{"formula": "rhombohedral barium titanate", "sg": "R3m, #160", "case": "-4.5% uniaxial deformation along [0001]", "xc": "rigid-ion Morse (force field)", "remark": "doubtful", "volume [Å³ per atom]": 12.5, "experiment": "unstrained BaTiO3 (R3m): volume = 12.84 Å³/atom (diffraction)"}
{"formula": "triiron aluminide (Fe3Al)", "sg": "Fm-3m, #225", "xc": "DFT (r2SCAN)", "volume [Å³ per atom]": 12.1}
{"formula": "tantalum pentoxide (Ta2O5)", "sg": "Pbam, #55", "xc": "DFT (r2SCAN)", "volume [Å³ per atom]": 17.3, "experiment": "Ta2O5 (Pmmm): volume = 12.73 Å³/atom (diffraction)"}
{"formula": "Ba2ZrTiO6", "sg": "P4/mmm, #123", "xc": "SevenNet-l3i5 (machine-learned potential)", "volume [Å³ per atom]": 14.3}
{"formula": "ZrTi3Si4", "sg": "Pmm2, #25", "xc": "DFT (PBEsol)", "volume [Å³ per atom]": 15.2}
{"formula": "LiBiO2", "sg": "P4mm, #99", "case": "(100)-plane biaxial strain: +3%", "xc": "r²SCAN+D4", "volume [Å³ per atom]": 14.3, "experiment": "unstrained LiBiO2 (Ibam): volume = 14.51 Å³/atom (diffraction)"}
{"formula": "Sn5Ge3Si4", "sg": "P3m1, #156", "case": "-1.5% uniaxial deformation along [1-100]", "xc": "GFN1-xTB (tight binding)", "volume [Å³ per atom]": 27.0}
{"formula": "CdZnW2O8", "sg": "P2", "xc": "DFT (PBE)", "volume [Å³ per atom]": 12.3}